Computed values

Measurements on HoSb (Fm-3m) find a volume of 28.79 Å³/atom (diffraction). When HoSb in Fm-3m is calculated with PET-OMat-S (machine-learned potential), the average volume per atom is 29.5 A^3/atom.
We ran DFT (PBEsol) on Rb$_4$Au$_2$O in C2/m and found that its average volume per atom is 31.9 A^3/atom.
We ran DFT (PBEsol) on Mg$_3$HfNi$_4$ in P4/mmm and found that its average volume per atom is 14.3 A^3/atom.
We ran r²SCAN+D3(BJ) on Y$_6$AsN$_2$S$_2$ in C2/m and found that its average volume per atom is 20.2 A^3/atom.